Calculated properties

Crystal  Symmetry  Case  Method  Remark  Result  experiment
TaC  F-43m  +2.25% shear strain between [001] and [110]  PBEsol  without LO-TO splitting  highest phonon wavenumber at q = 0 (without LO–TO splitting) 637 cm^-1  -
geikielite (MgTiO3)  R-3  -  PBE  -  elastic constant C33 255.0 GPa; elastic constant C44 73.03 GPa; polycrystalline Poisson's ratio ν (Hill average) 0.277; polycrystalline longitudinal sound velocity 8.472 km/s; speed of sound (shear waves, polycrystal) 4.704 km/s; Debye temperature from elastic constants 711.8 K  longitudinal speed of sound = 8.38 km/s (ilmenite structure, polycrystal), transverse speed of sound = 4.49 km/s (ilmenite structure, polycrystal), Debye temperature = 687 K (from elastic constants, from the density and sound velocities measured by Liebermann)
cubic Ti3Mo  Fm-3m  -  r2SCAN  doubtful  calculated band gap Eg 0.0 eV  -
rhombohedral ordered RuGe0.25Si0.75  R3  -  SevenNet-0 (machine-learned potential)  -  volume 14 Å³ per atom  -
monoclinic TaVO5  P21/m  at 5 GPa  PBEsol  -  volume 12 Å³ per atom  TaVO5 (Pnma) at ambient pressure: volume = 16.19 Å³/atom (diffraction)
trigonal MgGeN2  P3m1  +1.5% uniaxial strain along [0001]  HSE06@PBE  -  calculated min. direct gap 1.481 eV  MgGeN2 (Pna21): band gap = 4.28 eV (film, optical transmittance)
RuTe2  Pa-3  -  PBE  doubtful: the gap is so narrow that the bands may be crossed or inverted  calculated band gap Eg 0.1 eV  band gap = 0.39 eV (single crystal, optical absorption)
triclinic Se5S  P1  +2% uniaxial strain along [001], other dimensions held  r2SCAN+D3(BJ)  -  energy relative to the unstrained structure 1.931 meV atom⁻¹; tension-positive uniaxial stress 1.216 GPa  -
trigonal ordered Al0.5Sc0.5N  P3m1  -  PBEsol  -  electron band mass 0.37 m_e  -
monoclinic HfTi2VO8  Pm  -  r2SCAN  -  largest single-site spin moment (m_max) 0.783 Bohr magnetons  -
trigonal Sn5Si7  P3m1  +1.6% biaxial strain in the (10-10) plane  PBE  -  energy relative to the unstrained structure 3.508 meV atom⁻¹; mean in-plane normal stress in the tension-positive convention 1.599 GPa  -
GeSi2O6  C2  +2.4% uniaxial strain along [001], other dimensions held  HSE06@PBE  -  calculated min. direct gap 6.795 eV  -
rhombohedral PtAu  R-3m  -0.8% biaxial strain in the (0001) plane  EAM (force field)  -  volume 17 Å³ per atom  -
hexagonal BiAlO3  P63/mmc  -  PBE  -  formation energy per atom -1.9 eV atom⁻¹  -
α-Ti  P63/mmc  +1% biaxial strain in the (0001) plane  PBEsol  without LO-TO splitting  highest phonon wavenumber at q = 0 (without LO–TO splitting) 201 cm^-1  -
cubic TiMoCo4  F-43m  -  PBE  -  density of states N(E) averaged over approximately EF ± 0.2 eV 1.775 states/eV per atom; near-EF spin polarization -5.42 %; largest single-site spin moment (m_max) 0.298 Bohr magnetons  -
orthorhombic Mg3Cu5  C222  +1% uniaxial strain along [001]  PET-MAD-S 1.6 (machine-learned potential)  -  volume 14 Å³ per atom  -
monoclinic ordered Ta0.5Nb0.5P  Cm  -0.8% biaxial strain in the (010) plane  PET-OMat-S (machine-learned potential)  -  volume 16 Å³ per atom  -
Al4P3As  I-42m  +1% biaxial strain in the (001) plane  LDA  -  volume 21 Å³ per atom  -
rhombohedral AlBP2  R3m  -  MACE-MPA-0 (machine-learned potential)  -  volume 16 Å³ per atom  -
hexagonal WMoP2Br2  P-6m2  -  r2SCAN  doubtful: it includes the strain energy of another functional's geometry  formation energy per atom 0.1 eV atom⁻¹  -
B20 CoSi  P213  -4.5% biaxial strain in the (001) plane  GFN1-xTB (tight binding)  without LO-TO splitting  highest phonon wavenumber at q = 0 (without LO–TO splitting) 505 cm^-1  unstrained CoSi (B20 cubic, P213): highest zone-centre phonon = 423.4 cm⁻¹ (single crystal, 40 K, inelastic neutron scattering)
hexagonal MoSSe  P63mc  -  PBE+D3(BJ)  -  volume 18 Å³ per atom  -
trigonal InGa2BN4  P3m1  -  r2SCAN  -  hole effective mass mh* harmonically averaged over directions 0.484 m_e  -
HfZr2Ti3N6  P3m1  -  LDA  doubtful: it includes the strain energy of another functional's geometry  formation energy per atom -2.1 eV atom⁻¹  -
monoclinic TaVS5  Pm  at 3 GPa  LDA  -  volume 18 Å³ per atom  -
trigonal ZrTe2  P-3m1  +1% biaxial strain in the (0001) plane  PBE+D3(BJ)  -  volume 29 Å³ per atom  -
rhombohedral ordered HgS0.8Se0.2  R3m  -  r2SCAN0  -  calculated min. direct gap 0.820 eV  -
monoclinic ordered Sn0.5Si0.5O2  P21  +3.6% uniaxial strain along [100], other dimensions held  PBEsol  -  electron band mass 0.54 m_e  -
ZnCo2Ge  Fm-3m  -  r2SCAN  doubtful  volume 12 Å³ per atom  -
rhombohedral ordered Ga0.75In0.25Sb  R3m  -  SCAN  doubtful: it includes the strain energy of another functional's geometry  formation energy per atom -0.1 eV atom⁻¹  -
monoclinic In3SbSe3Te3  Cm  on the lattice of Bi3SbSe3Te3  PBEsol  -  mean NN distance 2.759 Å; average In-site bond length (6 nearest neighbors) 2.986 Å  -